Q: What does r2SCAN+rVV10 give for Cd$_{8}$TeS$_{15}$ (space group R3)?
A: The compression modulus is 68 GPa.

Task: estimate the r2SCAN result for ZnAlPS (space group Pmn2$_{1}$).
Answer: compression modulus 82 GPa

Task: estimate the r2SCAN result for Bi7O8(SO4)3 (space group P1).
Answer: compression modulus 101 GPa

Task: estimate the r2SCAN result for Gd$_{4}$Lu$_{2}$Al$_{9}$SiO$_{23}$N (space group C2).
Answer: compression modulus 188 GPa

Task: estimate the r2SCAN result for Al$_{13}$O$_{20}$ (space group C2/m).
Answer: compression modulus 194 GPa

Task: estimate the r2SCAN+rVV10 result for anti-Ruddlesden-Popper Sr$_{4}$Sb$_{2}$O (space group I4/mmm).
Answer: compression modulus 47 GPa

Task: estimate the r2SCAN+rVV10 result for Pt$_{2}$Ga$_{3}$ (space group P$\bar{3}$m1).
Answer: compression modulus 159 GPa

Task: estimate the PBEsol result for Bi$_{6}$Cu$_{5}$O$_{12}$ (space group P$\bar{1}$).
Answer: compression modulus 49 GPa

Task: estimate the r2SCAN result for TaW$_{8}$Pt (space group P4/nmm).
Answer: compression modulus 302 GPa

Q: What does r2SCAN give for CsPd$_{9}$Ag$_{6}$S$_{2}$ (space group P$\bar{3}$)?
A: The compression modulus is 62 GPa.

Task: estimate the r2SCAN result for MgTi$_{3}$Ta$_{2}$C$_{6}$ (space group C2/m).
Answer: compression modulus 256 GPa

Task: estimate the r2SCAN+U result for CuRu$_{2}$O$_{6}$ (space group P$\bar{1}$).
Answer: compression modulus 103 GPa

Experimentally, VSi2 (P6222) has a bulk modulus of 167.2 GPa (single crystal, Hill average of measured single-crystal elastic constants).
Q: What does PBEsol give for VSi2 (space group Cmcm)?
A: The compression modulus is 159 GPa.

Q: What does r2SCAN give for Nb$_{15}$VAl$_{7}$SiC$_{8}$ (space group P3m1)?
A: The compression modulus is 188 GPa.

Q: What does r2SCAN give for LaPrF6 (space group P321)?
A: The compression modulus is 116 GPa.

Task: estimate the r2SCAN result for Se4O7 (space group P21).
Answer: compression modulus 20 GPa

Task: estimate the r2SCAN result for LiRhSeS (space group R3m).
Answer: compression modulus 60 GPa

Task: estimate the r2SCAN result for ZnSnO$_{2}$ (space group Pnnm).
Answer: compression modulus 38 GPa

Task: estimate the r2SCAN+rVV10 result for Ga$_{4}$AlN$_{5}$ (space group Cmc2$_{1}$).
Answer: compression modulus 203 GPa

Task: estimate the r2SCAN result for AgSc$_{3}$S$_{4}$Cl$_{2}$ (space group P1).
Answer: compression modulus 36 GPa

Task: estimate the r2SCAN+U result for GdMo$_{5}$O$_{8}$ (space group P2$_{1}$/c).
Answer: compression modulus 114 GPa

Q: What does r2SCAN give for Zn$_{4}$In$_{5}$Ga$_{3}$S$_{16}$ (space group R$\bar{3}$m)?
A: The compression modulus is 82 GPa.

Task: estimate the r2SCAN result for thallium triborate (space group C2/c).
Answer: compression modulus 69 GPa

Task: estimate the r2SCAN+rVV10 result for UB$_{6}$O$_{12}$ (space group R$\bar{3}$).
Answer: compression modulus 16 GPa